SOGGA gives Ba2O8IBr3 in No. 5 (remark: doubtful: it includes the strain energy of another functional's geometry) an energy of mixing from BaO4Br2 and BaO4I2 in the Ccce structure of 1.251 meV/atom.

r2SCAN+D3(BJ) gives CaYC4 in Cmmm (+1% uniaxial strain along [001]) a volume of 14.5 Å³ per atom.

r²SCAN gives ordered HgSe0.75S0.25 in No. 38 (-1.5% uniaxial strain along [010]) (remark: without LO-TO splitting) a highest zone-center phonon frequency of 233 cm⁻¹.

SCAN+rVV10 predicts that CuAlTe2 in No. 115 has a volume of 26.7 Å³ per atom.

PBEsol predicts that Sc2InN3 in No. 15 has a calculated smallest direct gap of 1.487 eV.

PET-OMAD-S (machine-learned potential) predicts that K4CdP2 in No. 166 has an elastic constant C44 of 4.89 GPa, a highest zone-centre vibration of the computed cell of 345.4 cm⁻¹, a Poisson's ratio (Hill average) of 0.294, a longitudinal speed of sound in a polycrystal of 3.460 km/s, a transverse speed of sound in a polycrystal of 1.868 km/s and an elastic Debye temperature of 189.8 K.

GAM gives Ga3AlAs2Sb2 in No. 160 (+2% uniaxial strain along [1-100], other dimensions held) a lowest optical phonon at the zone centre (negative if imaginary) of 42.36 cm⁻¹.

r²SCAN gives Hf3Rh2Pt in P4/mmm (remark: doubtful) a lattice constant c of 9.898 Å.

PBEsol predicts that Cs2RbBr3 in P-3m1 has an elastic constant C33 of 17.69 GPa, an elastic constant C44 of 10.18 GPa, a Poisson's ratio (Hill average) of 0.297, a longitudinal speed of sound in a polycrystal of 2.389 km/s, a transverse speed of sound in a polycrystal of 1.283 km/s and an elastic Debye temperature of 120.4 K.

HSEsol gives Ru2CO in R3m a calculated band gap of 1.05 eV.

r²SCAN predicts that In2GaF5 in No. 107 (+1% uniaxial strain along [110]) has a calculated smallest direct gap of 2.917 eV.

Experimentally, WSi2 (I4/mmm) has a volume of 13.48 Å³/atom (diffraction). r²SCAN predicts that C40 WSi2 has a volume of 13.3 Å³ per atom.

WC gives ZrAu2Ga in No. 225 a density of states within about 0.2 eV of the Fermi level of 0.377 states/eV per atom.

rVV10 gives bismuthinite (Bi2S3) in Pnma (+0.75% biaxial strain in the (100) plane) a lowest optical phonon at the zone centre (negative if imaginary) of 15.64 cm⁻¹.

PBEsol+DMFT gives Co2AgAl2 in No. 8 a largest lasting moment of a d shell in the paramagnet of 0.573 μB, a largest instantaneous moment of a d shell of 1.502 μB and a mass enhancement of the quasiparticles of 1.782.

Experiment gives unstrained NiTiO3 (trigonal, R-3) an ordered moment of 2.2 μB (for Ni, 4.2 K). HSE06 gives ilmenite NiTiO3 (-1.5% uniaxial strain along [0001], other dimensions held) (remark: not the ground state) a largest spin moment on one atom of 1.734 μB, an energy relative to the unstrained cell of 2.100 meV/atom and a uniaxial stress, positive in tension of -4.505 GPa.